DFT results

* cristobalite-type PON in I2_12_12_1: r²SCAN+rVV10 formation energy from the elements -1.32 eV atom⁻¹ [measured: PON (alloy, I-42d): formation enthalpy -371.7 kJ/mol, or -1.284 eV/atom (298 K, high-temperature solution calorimetry in sodium molybdate melt)]
* orthorhombic KSbF6 in Ccce: r2SCAN formation energy from the elements -2.77 eV atom⁻¹
* triclinic Ti3Li2O6 in P-1: r2SCAN formation energy from the elements -3.00 eV atom⁻¹
* tetragonal AgNa2SbS4 in I-42m: r2SCAN formation energy from the elements -0.65 eV atom⁻¹
* cubic InBiCs2Cl6 in Fm-3m: r²SCAN+rVV10 formation energy from the elements -1.67 eV atom⁻¹
* hexagonal Zr2As in P6_3/mmc: r2SCAN formation energy from the elements -0.73 eV atom⁻¹
* monoclinic SnCoKO4 in P2_1/m: r²SCAN+U formation energy from the elements -1.68 eV atom⁻¹
* hexagonal BaLiAs in P-6m2: HSEsol formation energy from the elements -1.10 eV atom⁻¹
* hexagonal IrLuGe in P-62m: r2SCAN formation energy from the elements -1.00 eV atom⁻¹
* orthorhombic PbGeS3 in Cmce: r2SCAN formation energy from the elements -0.52 eV atom⁻¹
* tetragonal WTeBr4 in I4: r²SCAN+rVV10 formation energy from the elements -0.39 eV atom⁻¹
* L21 SnCuNi2: r2SCAN formation energy from the elements -0.10 eV atom⁻¹
* Tl4Ti3F13 in C2: r²SCAN+U formation energy from the elements -2.98 eV atom⁻¹
* orthorhombic Na2O2 in Pnma: r2SCAN formation energy from the elements -1.20 eV atom⁻¹ [measured: Na2O2 (P-62m): formation enthalpy -511.7 kJ/mol, or -1.326 eV/atom (298 K)]
* tetragonal CoLa3Sb4Te2 in P4/nmm: r2SCAN formation energy from the elements -1.18 eV atom⁻¹
* W9Ir9B2 in Imm2: PBE formation energy from the elements -0.29 eV atom⁻¹
* orthorhombic NiNa2As2 in Cmcm: r2SCAN formation energy from the elements -0.47 eV atom⁻¹
* hexagonal NbBr5 in P6_3/mmc: HSE06+D3 formation energy from the elements -0.84 eV atom⁻¹ [measured: NbBr5 (monoclinic): formation enthalpy -556 kJ/mol (298 K)]
* rhombohedral CrF2 in R-3: r²SCAN+U+rVV10 formation energy from the elements -2.64 eV atom⁻¹ [measured: CrF2 (P21/c): formation enthalpy -779.9 kJ/mol (298 K)]
* cubic Sn4Ir4Nb3 in P-43m: r2SCAN formation energy from the elements -0.29 eV atom⁻¹
* monoclinic TiH in C2/m: r2SCAN formation energy from the elements -0.37 eV atom⁻¹
* tetragonal CrGeO4 in I4_1md: r²SCAN+U formation energy from the elements -1.98 eV atom⁻¹
* NaVO3 in P4mm: r2SCAN formation energy from the elements -2.43 eV atom⁻¹ [measured: NaVO3 (C2/c): formation enthalpy -274.04 kcal/mol (298 K)]
* LaRh4Ge in P-6m2: r2SCAN formation energy from the elements -0.55 eV atom⁻¹